Simulation summary

crystal; space group; case; functional; remark; result; experiment
Pb2ZrTiO6 (PZT 50/50); P4mm; -; GGA-PBE; -; volume 14.3 Å³/atom; -
ZrPtS4; P2/c; -; PET-OMAD-S+D3(BJ) (machine-learned potential); -; "shear modulus (Hill average) 22.11 GPa; Young's modulus (Hill average) 57.59 GPa; Poisson's ratio (Hill average) 0.302"; -
ScAl3C3; P63/mmc; under biaxial strain of +1.5% in the (0001) plane; r²SCAN; -; lowest optical phonon at the zone centre (negative if imaginary) -34.51 cm⁻¹; -
CdMnSe2; Cm; ε = +2.25% along [001], all other strain components zero; PBE0; -; net magnetic moment 0.00 μB/atom; -
Ba2Sc2CAs2; P-6m2; -; SevenNet-l3i5 (machine-learned potential); -; lowest optical phonon at the zone centre (negative if imaginary) 43.41 cm⁻¹; -
ZrTiO4; Pmma; -; rigid-ion Morse (force field); -; volume 13.0 Å³/atom; -
TiSiO4; F-43m; -; GGA-PBEsol; -; bulk modulus 116 GPa; -
VTa2NbS8; Pmmm; -; RPBE; -; calculated band gap 0.00 eV; -
PdPb2; I4/mcm; -; GGA-PBE; -; density of states within about 0.2 eV of the Fermi level 0.514 states/eV per atom; -
Zn2SSe; R-3m; -; GGA-PBEsol; -; formation energy -0.47 eV/atom; -
HfTiI8; P2; -; r²SCAN; -; calculated band gap 1.22 eV; -
Ge3SiO8; Immm; -; GGA-PBE; -; mean electron effective mass 0.25 m_e; -
H2NiSO5; C2/c; -; GGA-PBE; -; largest spin moment on one atom 1.637 μB; -
rutile GeO2; P42/mnm; started as rutile; GW (G0W0 from LDA); -; calculated band gap 3.38 eV; band gap 4.68 eV (rutile)
Ta2PbSiGe4; P-42m; under biaxial strain of -1% in the (001) plane; GGA-PBE; -; strain normal to the (001) plane 1.335 %; -
CoAl (cobalt aluminide); R-3m; under biaxial strain of +1% in the (0001) plane; GGA-PBEsol; -; net magnetic moment 0.31 μB/atom; -
PdNi7; P2/m; -; MACE-MPA-0 (machine-learned potential); -; lowest optical phonon at the zone centre (negative if imaginary) 88.56 cm⁻¹; -
EuIn2Si2; P4mm; -; GGA-PBEsol; -; "lattice constant a 4.378 Å; lattice constant c 7.120 Å; density 5.328 g/cm³; mean distance to the nearest neighbour 2.790 Å; shortest distance from Si to its first shell of neighbours 2.681 Å; longest distance from Si to its first shell of neighbours 3.167 Å"; -
W3MoS6Se2; P3m1; +1.5% uniaxial deformation along [11-20]; GFN1-xTB (tight binding); -; volume 17.7 Å³/atom; -
GeTi2O6; C2; -; GGA-PBEsol; doubtful; calculated band gap 3.81 eV; -
NaCrO2 (sodium chromite); C2/m; under biaxial strain of -3% in the (001) plane; mBJ; doubtful; mean electron effective mass 2.03 m_e; -
L10 AuCu; -; under biaxial strain of -2% in the (001) plane; GGA-PBE; -; volume 14.9 Å³/atom; unstrained AuCu (P4/mmm): volume 14.39 Å³/atom (diffraction)
InCu3O2; R-3m; at a pressure of 7.5 GPa; LDA; -; density of states within about 0.2 eV of the Fermi level 0.121 states/eV per atom; -
Nb5C2N3; R-3m; under biaxial strain of -1.2% in the (0001) plane; GGA-PBEsol; -; volume 10.6 Å³/atom; -